Benchmark for CsGa3(SeO3)2F6 (P63mc)

Volume
- calculated, r2SCAN+rVV10: 14.45 Å³/atom
- calculated, r2SCAN meta-GGA: 14.91 Å³/atom
- expt.: 14.75 Å³/atom (273 K, diffraction)